We ran r²SCAN+rVV10 on VZrTiTe6 (space group Cm) and found that its mean density of states in a window of roughly ±0.2 eV centred on E_F is 0.366 states/eV per atom, its spin polarisation of the electronic states near the Fermi level is 42.84 % and its largest atomic spin magnetic moment is 1.904 μB.

When Pb3Cd3LaCe (space group P-4m2) is calculated with SevenNet-0 (machine-learned potential), the minimum optical phonon frequency ω_min at the Γ point (imaginary modes negative) is 37.87 cm⁻¹.

When potassium niobate (space group Pm-3m) (-0.5% strain applied along the [001] axis) is calculated with DFT (PBEsol) (remark: doubtful: two programs disagree under PBEsol), the imaginary part of the refractive index at 193 nm is 0.468.

When phosphorus (space group R-3m) (-1.2% strain applied along the [0001] axis) is calculated with r²SCAN+D3(BJ), the volume is 25.4 Å^3/atom. Experimentally, unstrained P (Cmce) has a volume of 19.03 Å³/atom (293 K, diffraction).

When Fe4CoNi3 (space group P4mm) (+1% biaxial strain in the (100) plane) is calculated with DFT (PBEsol), the mean density of states in a window of roughly ±0.2 eV centred on E_F is 1.016 states/eV per atom, the spin polarisation of the electronic states near the Fermi level is -45.42 %, the largest atomic spin magnetic moment is 2.486 μB, the E_strain is 2.572 meV per atom and the average in-plane normal stress (+ tensile, − compressive) is 4.067 GPa.

We ran r2SCAN meta-GGA on SnIn2Ag4Sb (space group Pm) and found that its density is 8.408 g cm⁻³, its average nearest-neighbor distance is 2.839 Å, its lattice parameter a is 5.729 Å, its b is 4.514 Å, its unit-cell parameter c is 6.894 Å and its conventional unit-cell parameter β is 92.83 degrees.

When C5H6N2O5 (space group P-1) is calculated with rVV10, the lattice parameter a is 5.833 Å, the b is 6.668 Å, the unit-cell parameter c is 9.470 Å, the density is 1.762 g cm⁻³, the average nearest-neighbor distance is 1.124 Å and the shortest N nearest-neighbour distance is 1.043 Å. In the lab, it shows a = 5.899, b = 6.929, c = 9.592 Å (single crystal, 298 K, single-crystal X-ray diffraction, on the paper's own axes).

We ran SevenNet-0 (machine-learned potential) on In4SiO8 (space group C2/m) and found that its bulk modulus B_0 is 101 GPa.

We ran r2SCAN meta-GGA on PtPdOCl2 (space group C2/c) and found that its volume is 20.4 Å^3/atom.

We ran sX-LDA on RbLaSe2 (space group R-3m) (on the lattice of RbLaS2) and found that its theoretical band-gap energy is 2.30 eV.

We ran HSE06+D3 on C4OS5 (space group Pc) and found that its shortest C nearest-neighbour distance is 1.208 Å and its longest center-to-vertex distance in the C coordination polyhedron is 1.724 Å.

We ran HSE06 hybrid DFT on rock-salt indium phosphide and found that its volume is 20.6 Å^3/atom. In experiments on InP (F-43m), the volume is 25.27 Å³/atom (diffraction).

We ran HSE06 hybrid DFT on Al3Ag4MgCa2 (space group P-4m2) and found that its theoretical band-gap energy is 0.00 eV.

We ran SevenNet-l3i5 (machine-learned potential) on Mg2Zr2NiPdIn2 (space group P-4m2) and found that its minimum optical phonon frequency ω_min at the Γ point (imaginary modes negative) is -33.13 cm⁻¹.

When TlKO (space group C2/m) (-3.6% strain applied along the [010] axis) is calculated with DFT (PBEsol), the hole effective mass (harmonic mean over directions) is 1.417 m_0, the E_strain is 5.333 meV per atom and the uniaxial normal stress (compression negative) is -2.003 GPa.

When U3RuRh2Sn3 (space group P-6) (+1.5% biaxial strain in the (0001) plane) is calculated with BEEF-vdW, the magnetic moment per atom is 0.68 Bohr magnetons per atom.